Computed values

orthorhombic Ga₄TeSe₃ in Pmn2₁, substitutional Al impurity at the Ga site (site 3 of 4), 1-in-16 replacement by r2SCAN+D3(BJ) (remark: doubtful) => unit-cell edge length b 16.54 Å
W5Si3 in C2/c, Zr substituting for W (15-fold site), 1 in 20 by r2SCAN => unit-cell edge length b 9.652 Å, lattice parameter c 4.964 Å, mean distance between the dopant and its 15 nearest neighbours 2.919 Å, atomic volume change ΔΩ/Ω_0 1.252 %
monoclinic Ca₅In₂ in C2/c by r2SCAN => unit-cell edge length b 16.10 Å, lattice parameter c 7.244 Å
monoclinic Nb₂Co₂Al in C2/m by r2SCAN => unit-cell edge length b 4.991 Å, lattice parameter c 3.907 Å, density ρ 7.709 g/cm3, average nearest-neighbor distance 2.409 Å, avg. distance from Co to its 10 NNs 2.569 Å
monoclinic KHO in P2₁/c, substitutional Rb impurity at the K site, 1-in-24 replacement by HSE06 => unit-cell edge length b 3.974 Å, mean distance between the dopant and its 9 nearest neighbours 2.845 Å
orthorhombic KB₃H₈ in Cmcm by r2SCAN => unit-cell edge length b 7.943 Å, lattice parameter c 8.029 Å; vs experiment: a = 7.426, b = 8.081, c = 8.196 Å (298 K, diffraction, on the paper's own axes)
orthorhombic Na₂FeBr₄ in Cmmm, substitutional Cl impurity at the Br site (5-fold site), 25% Cl doping by HSE06 (remark: doubtful) => unit-cell edge length b 11.68 Å, lattice parameter c 3.967 Å
triclinic Cu₃Nb₂O₈ in P-1, substitutional Sc impurity at the Cu site (site 2 of 2), 16.7% Sc doping by r2SCAN (remark: not the ground state; doubtful: two programs disagree under PBEsol) => unit-cell edge length b 5.521 Å, lattice parameter c 6.004 Å, mean distance between the dopant and its 4 nearest neighbours 2.053 Å, atomic volume change ΔΩ/Ω_0 0.715 %